DFT results

ScRhIn5 (space group P4/mmm)
functional: DFT-HSE06
calculated VBM–CBM gap: 0.00 eV

HfFeAuSi2 (space group I-4m2)
functional: DFT-r2SCAN
minimum optical phonon frequency ω_min at the Γ point (imaginary modes negative): 84.76 cm^-1

In2Ge2O5 (space group P-3m1)
functional: SG4
median energy of optical excitations: 3.811 eV

ordered GeSe0.5Te0.5, nanosheet, -1.5% uniaxial strain along a shortest lattice vector
functional: GLLB-SC
harmonic mean of the directional hole effective masses: 0.122 mₑ

Y3ScIn4 (space group Im-3m)
functional: PET-OMAD-S (machine-learned potential)
shear modulus (VRH average): 21.56 GPa
Hill-averaged Young's modulus: 57.95 GPa
elastic stiffness coefficient c11: 69.24 GPa
elastic stiffness coefficient c12: 58.33 GPa
elastic stiffness coefficient c44: 48.74 GPa
Voigt-Reuss-Hill Poisson ratio ν_VRH: 0.344

InB3P3As (space group Cm)
functional: GFN1-xTB (tight binding)
mean density of states in a window of roughly ±0.2 eV centred on EF: 0.034 states/eV per atom

Mo2IrCo (space group P4/mmm)
functional: BLYP
mean density of states in a window of roughly ±0.2 eV centred on EF: 0.599 states/eV per atom
average Fermi velocity: 5.678 10⁵ m/s

PPbF7 (space group P-1)
functional: DFT (LDA)
electron effective mass: 1.30 mₑ

Fe5Ga (space group P4/mmm)
functional: DFT-r2SCAN
ΔEf: -0.04 eV atom⁻¹

Ru7Pt (space group Fmm2), -2% uniaxial strain along [010]
functional: DFT-PBEsol
mean atomic volume: 13.4 Å³ per atom

Zr3Rh2Ga4 (space group P-6), at 4 GPa
functional: r2SCAN+SOC
mean density of states in a window of roughly ±0.2 eV centred on EF: 0.325 states/eV per atom

CrTaF6 (space group I4/mmm)
functional: DFT-PBEsol
length of lattice vector a: 5.820 Å
length of lattice vector c: 8.236 Å
density: 4.131 g/cm3
mean nearest-neighbour (NN) spacing: 1.977 Å

MgB2GeO6 (space group R-3)
functional: DD-PBE0
calculated VBM–CBM gap: 7.97 eV

CeAuOS (space group Cmme), +1.8% shear strain between [010] and [001]
functional: DFT-HSE06
net spin moment: 0.25 Bohr magnetons per atom

Ba6Pt5O15 (space group R32), on the lattice of Ba6Ni5O15
functional: HSE12s
remark: doubtful: a missing or small moment may come from starting with too little spin, or none
calculated direct gap Eg,dir: 1.444 eV

C14H4Br10 (space group P-1), at 3 GPa
functional: rVV10
electron effective mass: 0.60 mₑ

MoO3 (space group P-421m)
functional: DFT-PBEsol
mean atomic volume: 14.0 Å³ per atom
experiment: MoO3 (Pnma): volume 12.69 Å³/atom (diffraction)

Co4Ni3Ag (space group P2/m)
functional: OFR2
net spin moment: 1.11 Bohr magnetons per atom

C15 TaV2 (space group Fd-3m)
functional: WC
mean density of states in a window of roughly ±0.2 eV centred on EF: 1.500 states/eV per atom

CaLaAg (space group I4mm)
functional: SevenNet-l3i5 (machine-learned potential)
mean atomic volume: 31.8 Å³ per atom

C4H4I2ZnN2 (space group Imma), at 3 GPa
functional: HSE06+D3(BJ)
calculated direct gap Eg,dir: 2.378 eV
harmonic mean of the directional hole effective masses: 0.500 mₑ

PbHg2STe2 (space group P3m1)
functional: DFT-r2SCAN
K0: 29 GPa

Sb2Se2Te (space group R-3m), at 1 GPa
functional: HSE06+D3
length of lattice vector a: 4.070 Å
length of lattice vector c: 29.05 Å
density: 6.324 g/cm3
mean nearest-neighbour (NN) spacing: 2.847 Å
smallest first-neighbour distance of tellurium: 3.112 Å
longest Te–X distance (X = first-shell neighbor): 3.112 Å
experiment: Sb2Se2Te (tetradymite type, R-3m) at ambient pressure: a = 4.105 Å

Nb3VSe8 (space group P-6m2)
functional: rVV10
net spin moment: 0.14 Bohr magnetons per atom